Comparing methods with experiment: lattice constant a

### AlB2-type CaGa2 (P6/mmm)
| source | value | notes |
|---|---|---|
| DFT-PBE | 4.34 Å | calculated |
| DFT-r2SCAN | 4.244 Å | calculated |
| expt. | 4.323 Å | AlB2 type |

### NpSn3 (Pm-3m)
| source | value | notes |
|---|---|---|
| DFT-PBEsol | 4.566 Å | calculated |
| expt. | 4.627 Å | diffraction |

### Gd2SbO2 (I4/mmm)
| source | value | notes |
|---|---|---|
| DFT-PBEsol | 3.844 Å | calculated |
| expt. | 3.89 Å | single crystal, 293 K, single-crystal X-ray diffraction |

### α-CaF2
| source | value | notes |
|---|---|---|
| DFT-PBE | 5.511 Å | calculated |
| DFT (LDA) | 5.326 Å | calculated |
| DFT-PBEsol | 5.425 Å | calculated |
| expt. | 5.45 Å | - |
| expt. | 5.463 Å | fluorite type |
| expt. | 5.462 Å | fluorite |

### Nd2Pt2O7 (Fd-3m)
| source | value | notes |
|---|---|---|
| DFT-PBEsol | 10.31 Å | calculated |
| expt. | 10.404 Å | diffraction |

### LaMn2Si2 (I4/mmm)
| source | value | notes |
|---|---|---|
| DFT-PBE | 4.01 Å | calculated |
| DFT-PBEsol | 3.964 Å | calculated |
| expt. | 4.114 Å | diffraction |

### rutile FeF2
| source | value | notes |
|---|---|---|
| DFT-HSE06 | 4.721 Å | calculated |
| DFT-r2SCAN | 4.652 Å | calculated |
| PBE0 | 4.72 Å | calculated |
| expt. | 4.679 Å | rutile |
| expt. | 4.7 Å | rutile |

### C6H16ClN (P31c)
| source | value | notes |
|---|---|---|
| r2SCAN+D3(BJ) | 8.161 Å | calculated |
| expt. | 8.254 Å | 120 K, diffraction |